First-principles data

ordered W0.5Mo0.5Te2, ultrathin sheet, biaxially strained in plane by +0.8% | HSE06@PBE (remark: doubtful: the k-points may have missed a band edge, or a crossing of bands) | electron affinity χ: 3.52 eV
Li3Mn14Ag (space group Cm) | PBE | E_f: 0.35 eV per atom
Al4As3Sb (space group R3m) | PBE | lattice parameter a: 4.141 angstrom | c lattice constant: 40.64 angstrom | mass per unit volume: 3.751 g/cm³ | mean nearest-neighbour (NN) spacing: 2.505 angstrom | minimum first-shell distance around Sb: 2.609 angstrom | first-shell Sb bond distance (max.): 2.682 angstrom
TaMo (space group Pm-3m), +1% biaxial strain in the (111) plane | vdW-DF-cx | volume: 16.6 Å3/atom
TiVSe2Te2, ultrathin sheet, biaxially strained in plane by -1% | PBEsol | mean nearest-neighbour (NN) spacing: 2.551 angstrom | height difference Δz between the highest and lowest atoms: 3.355 angstrom | minimum first-shell distance around Ti: 2.484 angstrom | first-shell Ti bond distance (max.): 2.760 angstrom
NbTi3Si2Ge2 (space group Pmmm), +2.25% uniaxial strain along [010] | PET-OMat-S (machine-learned potential) | strain energy: 2.751 meV atom⁻¹ | stress along the uniaxial loading direction (positive for tension): 2.550 GPa
Ba2BiTaO6 (space group #38) | PBEsol (remark: doubtful) | directionally averaged hole effective mass (harmonic mean): 0.385 m₀
1T-FeCl2 (space group P-3m1), started as octahedral (1T) | LDA (VWN) | total magnetic moment per atom: 1.33 μB per atom [observed: FeCl2 (R-3m): saturation moment per atom = 1.467 μB (single crystal, in a saturating field, 4.2 K, saturation magnetisation above the metamagnetic transition)]
KGaSTe (space group #160) | PET-MAD-S 1.6+D3(BJ) (machine-learned potential) | min. optical phonon freq. at Γ (imag. as negative): 71.34 cm^-1
VNbS4, ultrathin sheet, biaxially strained in plane by +4% | PBEsol (remark: doubtful) | workfunction: 5.99 eV
ordered PbS0.5Se0.5 (space group #25), [010] axis strained uniaxially by +1% | WC (remark: doubtful) | volume: 27.9 Å3/atom
BaSnTi2O6 (space group #38) | PBEsol | volume: 12.6 Å3/atom
trigonal tellurium (space group #154) | PBE+rVV10L (remark: without LO-TO splitting) | highest-frequency Γ mode without LO–TO splitting: 126 cm^-1 [observed: highest zone-centre phonon = 142 cm⁻¹ (crystalline tellurium, Raman scattering)]
Pt3Cd3AlAs (space group #25) | PBEsol | density of states within about 0.2 eV of the Fermi energy: 0.279 states/eV per atom
Sc3C2Cl (space group #164) | PET-OMAD-S (machine-learned potential) (remark: without LO-TO splitting) | highest-frequency Γ mode without LO–TO splitting: 601 cm^-1
TiPtTe4 (space group P2/m), at 6 GPa | PBEsol | total magnetic moment per atom: 0.00 μB per atom
Mg2LaNi9 (space group #166), biaxial ε∥ = -0.5%, (0001) plane | PBEsol (remark: doubtful) | near-EF spin polarization: -19.24 %
GaAl2Sb3 (space group #156) | LDA | C33: 112.0 GPa | C44: 29.25 GPa
NbTiS4 (space group #187) | rev-vdW-DF2 | density of states within about 0.2 eV of the Fermi energy: 0.561 states/eV per atom
InAlPAs (space group #160) | SevenNet-l3i5 (machine-learned potential) | min. optical phonon freq. at Γ (imag. as negative): 77.65 cm^-1
Co2FeAl (space group #65) | PET-OMat-S (machine-learned potential) | volume: 11.6 Å3/atom
InGaAs2 (space group Aem2), -1% uniaxial strain along [001] | PBEsol | volume: 25.4 Å3/atom
CsNSe (space group #38) | r2SCAN+D4 | volume: 27.8 Å3/atom
ordered Ge0.625Si0.375 (space group #156), pressure: 6 GPa | PBEsol | volume: 20.5 Å3/atom